Crystal	Symmetry	System	Method	Result	observed
VSnS4	P3m1	-2.25% (0001) biaxial strain	PBE+D3(BJ)	largest spin moment on one atom 1.046 μB; energy relative to the unstrained cell 11.40 meV/atom; mean in-plane stress, positive in tension -4.101 GPa	-
ZnCl2	R-3m	-	GW (G₀W₀@PBE)	calculated smallest direct gap 6.368 eV	-
SnO2	P-3m1	-	DFT-LDA	volume 12.9 Å³/atom	SnO2 (P42/mnm): volume 11.92 Å³/atom (diffraction)
rock-salt InN	Fm-3m	-	WC	volume 12.5 Å³/atom	InN (P63mc): volume 15.39 Å³/atom (diffraction)